Computed values

revPBE+D3 gives InF3 (R-3c) a formation energy per atom of -2.43 eV per atom. In experiments on it, the formation enthalpy is -3.081 eV/atom. vdW-DF3-opt2 predicts that hexagonal close-packed technetium has a shear modulus of a randomly oriented polycrystal of 144 GPa, a Young's modulus (isotropic average) of 375 GPa, a Poisson coefficient ν in the isotropic approximation of 0.300, a C11 of 509 GPa, a C12 of 237 GPa and a C13 of 188 GPa. Measurements on it find a shear modulus of 122 GPa (hcp, polycrystal, 298 K), a Young's modulus of 328 GPa (hcp, polycrystal, 78 K) and a Poisson's ratio of 0.31 (hcp). r2SCAN+D4 gives RbFeMo₂O₈ (rubidium iron molybdate) (P3̄m1, no. 164) (remark: with HSE06's ε∞) a highest zone-center phonon frequency with LO-TO splitting of 978 1/cm. r2SCAN0 predicts that K4Nb6O17 (Pna21) has a computed band gap Eg of 5.52 eV. In the lab, it shows a band gap of 3.5 eV (layered). an optimally tuned hybrid with spin-orbit coupling predicts that zircon (ZrSiO₄) (at the r²SCAN equilibrium geometry) has a computed direct band gap of 7.88 eV. r2SCAN+D4 gives chalcopyrite zinc germanium diphosphide (remark: without LO-TO splitting) a highest Γ-point phonon frequency of 400 1/cm. Experimentally, it has a highest zone-centre phonon of 399 cm⁻¹ (optical phonon spectroscopy). vdW-DF-cx gives tongbaite (trichromium dicarbide) a spin moment at the Cr site of 0.00 Bohr magnetons and a spin moment at the C site of 0.00 Bohr magnetons. r2SCAN+rVV10 predicts that intermetallic Pd₃Pb (Pm3̄m, no. 221) has a formation energy per atom of -0.33 eV per atom. When it is measured, the formation enthalpy is -118.4 kJ/mol (high-temperature direct synthesis calorimetry). PBE gives the gadolinium rhodium silicide GdRh₂Si₂ (I4/mmm, no. 139) a longitudinal sound velocity of 5.68 km s⁻¹, a transverse sound velocity vt of 3.28 km s⁻¹ and a Debye temp. of 423 K. vdW-DF2 predicts that paraelectric antimony sulphoiodide has a cell parameter a of 9.111 angstrom, a unit cell dimension b of 4.275 angstrom and a lattice parameter c of 10.815 angstrom. When it is measured, a = 8.52, b = 4.1, c = 10.13 Å (diffraction, on the paper's own axes). HSE06 gives C40 vanadium disilicide (P6₄22, no. 181) a formation energy per atom of -0.53 eV per atom. When it is measured, the formation enthalpy is -125.6 kJ/mol (hexagonal). PBE0 gives α-iron tetraphosphide a cell parameter a of 4.610 angstrom, a unit cell dimension b of 13.576 angstrom, a lattice parameter c of 6.973 angstrom and a β of 101.52 °. SCAN gives chrysoberyl (beryllium aluminium oxide) a formation energy per atom of -3.29 eV per atom. In the lab, BeAl2O4 (Pnma) shows a formation enthalpy of -2301 kJ/mol (298 K, Kubaschewski's thermochemical tables). HSEsol predicts that Cs₂HfF₆ (caesium hexafluorohafnate) (P3̄m1, no. 164) (remark: the highest polar mode's) has a zone-center transverse-optic mode frequency ωTO of 478 1/cm. r2SCAN+D4 gives PbCl2-type tin dichloride a computed band gap Eg of 3.41 eV. In the lab, SnCl2 (Pnma) shows a band gap of 3.9 eV. PBEsol predicts that LiBaB₉O₁₅ (R3̄c, no. 167) has a formation energy per atom of -2.59 eV per atom. LAK predicts that AuCu3-type uranium trialuminide (remark: in its own antiferromagnetic order) has a net magnetic moment μ of 0.00 μB per atom. PBEsol gives tetragonal cerium dicarbide (I4/mmm, no. 139) a formation energy per atom of -0.12 eV per atom. Experimentally, it has a formation enthalpy of -97.1 kJ/mol (tetragonal, 298 K). r2SCAN gives C14 Laves phase NbFe₂ a net magnetic moment μ of 1.48 μB per atom. revPBE predicts that D8₈ Mn₅Si₃ has a volume of 12.6 A^3/atom. In experiments on it, the volume is 12.44 Å³/atom (diffraction). r2SCAN0 gives modified-fluorite ruthenia a spin moment at the Ru site of 1.17 Bohr magnetons. r2SCAN+D3 gives UO2 (Fm-3m) (remark: in its own antiferromagnetic order) a net magnetic moment μ of 0.00 μB per atom. r2SCAN-L predicts that Cs₂ZnGe₃S₈ (P2₁/c, no. 14) (remark: it relaxed far from the starting structure) has a cell parameter a of 7.302 angstrom, a unit cell dimension b of 17.059 angstrom, a lattice parameter c of 15.385 angstrom and a β of 123.79 °. optB86b-vdW gives AlTi4N3 (P63/mmc) (remark: without LO-TO splitting) a highest Γ-point phonon frequency of 613 1/cm. Experimentally, it has a highest zone-centre phonon of 592 cm⁻¹ (300 K, Raman scattering). PBE gives Sr₄V₂O₄(Se₂O₅)(SeO₃)₄ (Fdd2, no. 43) a volume of 16.1 A^3/atom. As measured, it has a volume of 14.90 Å³/atom (296 K, diffraction). PBE0 predicts that KAsSe₂ (Cc, no. 9) has a cell parameter a of 7.871 angstrom, a unit cell dimension b of 11.170 angstrom, a lattice parameter c of 12.725 angstrom and a β of 106.82 °. HSE06 predicts that palmierite-type barium orthovanadate has a computed band gap Eg of 5.49 eV. As measured, Ba3V2O8 (R-3m) has a band gap of 3.8 eV (powder, diffuse reflectance). revPBE+D3 predicts that CuInTe2 (I-42d) has a longitudinal sound velocity of 3.54 km s⁻¹, a transverse sound velocity vt of 1.77 km s⁻¹ and a Debye temp. of 189 K. Experimentally, CuInTe2 (I-42d) has a longitudinal speed of sound of 3.52 km/s (at room temperature, by ultrasonic pulse-echo, on a polycrystal), a transverse speed of sound of 1.85 km/s (at room temperature, by ultrasonic pulse-echo, on a polycrystal) and a Debye temperature of 191.4 K (low-temperature limit). rev-vdW-DF2 predicts that body-centered cubic elemental barium has a shear modulus of a randomly oriented polycrystal of 6.07 GPa, a Young's modulus (isotropic average) of 14.9 GPa, a Poisson coefficient ν in the isotropic approximation of 0.232, a C11 of 12.5 GPa, a C12 of 7.7 GPa and a C13 of 7.7 GPa. As measured, it has a shear modulus of 4.9 GPa (bcc), a Young's modulus of 12.7 GPa (bcc), a Poisson's ratio of 0.28 (bcc, polycrystal, derived from measured elastic moduli), a C11 of 12.6 GPa (single crystal) and a C12 of 8 GPa (single crystal). HSE06 with spin-orbit coupling gives Ag₂Nb(S₂)(P₂S₆) (Pnma, no. 62) (at the r²SCAN equilibrium geometry) a computed band gap Eg of 2.64 eV. revPBE+D3 gives orthorhombic zinc monoantimonide (Pbca, no. 61) a volume of 23.4 A^3/atom. In experiments on it, the volume is 24.41 Å³/atom (diffraction). RPBE gives scheelite-type sodium metaperiodate a computed band gap Eg of 2.09 eV.